Simulation summary

## ordered ZnSe0.2Te0.8 (I-4)
PBEsol+U results
orientationally averaged effective hole mass (harmonic average): 0.216 mₑ

## rock-salt BaSe (Fm-3m), (001) surface plane, slab thickness = 9.8 Å
DFT (PBEsol) results
VBM depth below vacuum: 4.25 eV
experiment: BaSe (cubic, Fm-3m): ionisation energy 4.7 eV (298 K, photoelectric threshold)

## MoGe2 (Pnma), (001) surface plane, slab thickness = 12.8 Å
rev-vdW-DF2 results
remark: doubtful: it includes the strain energy of another functional's geometry
surface formation energy: 2.41 J/m2

## TaLaO4 (P2/c), (010) surface plane, slab thickness = 17.0 Å
vdW-DF-C09 results
surface formation energy: 0.94 J/m2

## ordered InP0.25As0.25Sb0.5 (R3m), neutral phosphorus-on-antimony antisite (site 2 of 2), supercell of 32 atoms
DFT (PBEsol) results
average displacement of first-nearest-neighbor atoms away from the defect site: -0.184 Å
largest host-atom relaxation distance: 0.204 Å

## orthorhombic ZnAs, (010) surface plane, slab thickness = 7.3 Å
vdW-DF2 results
electron affinity χ: 3.98 eV

## rutile MnO2, (001) surface plane, slab thickness = 5.8 Å
DFT (PBE) results
remark: not the ground state
electron work function: 5.78 eV
experiment: MnO2 (β, P42/mnm): work function 5.38 eV (pyrolytic, n-type, high vacuum after heat treatment)

## Nb4C3 (R-3m)
DFT (PBEsol) results
D(E) averaged from about 0.2 eV below to about 0.2 eV above EF: 0.389 states/eV per atom

## MnMgGe, film with its surfaces parallel to the (001) planes, ~13 Å thick, outermost Mg replaced by Al
DFT (PBE) results
maximum local spin moment: 2.155 Bohr magnetons

## NbIr2BiS8, neutral missing sulfur atom (site 5 of 8) in a sheet, supercell of 36 atoms
PBE0 results
remark: doubtful
VBM depth below vacuum: 6.59 eV

## ordered Sn0.25Ge0.75 (P3m1), neutral interstitial hydrogen atom, supercell size: 36 atoms, chemical potential limit: Ge-rich
PET-OMat-S (machine-learned potential) results
formation enthalpy: 0.73 eV

## TiTaCN (R3m), (11-20) surface, 9.2 Å film
r2SCAN meta-GGA results
electron work function: 3.54 eV

## In2GaAl2P5 (Cm)
GFN1-xTB (tight binding) results
energy of mixing ΔE_mix (reference states: Ga3Al2P5 and In3Al2P5, both in space group Cm): -67.48 meV/atom

## AlNiLaSb (Pmn2_1), (100) surface plane, slab thickness = 8.5 Å
SevenNet-l3i5 (machine-learned potential) results
surface formation energy: 0.73 J/m2

## ordered In0.5Ga0.5S (R3m), 2D sheet, 1L nanosheet
r2SCAN+D4 results
remark: doubtful
VBM depth below vacuum: 6.83 eV

## PtNiAs4 (P2_1/c), arsenic-site tin (next to 1 As, 2 Ni and 1 Pt), substituted fraction x = 1/16
r2SCAN meta-GGA results
remark: doubtful: it includes the strain energy of another functional's geometry
substitution energy E_sub: 0.72 eV

## baddeleyite TiO2, (001) surface plane, slab thickness = 7.5 Å
r2SCAN meta-GGA results
VBM depth below vacuum: 8.04 eV
experiment: TiO2 (P42/mnm): ionisation energy 7.36 eV (single crystal, (001) face, photoelectron spectroscopy)

## Mg2Li3 (C2/m)
PET-OMat-S (machine-learned potential) results
ΔEf: -0.04 eV per atom

## ZrGeO4 (F222), oxygen-site nitrogen (3-fold site), (110) biaxial strain ε∥ = +1.5% (ordered-cell indexing), 1 of 20 sublattice sites
DFT-LDA results
a: 5.274 Å
lattice parameter b: 5.437 Å
unit cell dimension c: 10.35 Å
average nearest-neighbor distance at the 3-coordinate dopant site: 1.997 Å
volumetric strain based on volume per atom: 0.599 %

## LuInAl2O6 (R3)
r2SCAN meta-GGA results
remark: doubtful: it includes the strain energy of another functional's geometry
ΔEf: -3.00 eV per atom

## GeSi3 (P-6m2)
DFT (PBEsol) results
theoretical largest eigenvalue gap in the neighborhood of the Fermi level: 0.228 eV
theoretical HOMO-LUMO energy gap ΔEHL: 0.228 eV

## Rh3Te4 (C2/m), (001) surface plane, slab thickness = 17.8 Å
AM05 results
theoretical energy gap: 0.00 eV
experiment: bulk Rh3Te4 (Cr3S4 type, C2/m): band gap 0 eV (metallic, no gap)

## ScGa3O6 (P-3m1), neutral O vacancy (next to 4 Ga), 30-atom cell
DFT (PBE) results
average displacement of first-nearest-neighbor atoms away from the defect site: 0.035 Å
largest host-atom relaxation distance: 0.650 Å

## CoNi2S4 (I41/amd), neutral C interstitial, 28-atom cell, from the pure elements
DFT (PBEsol) results
formation enthalpy: 3.10 eV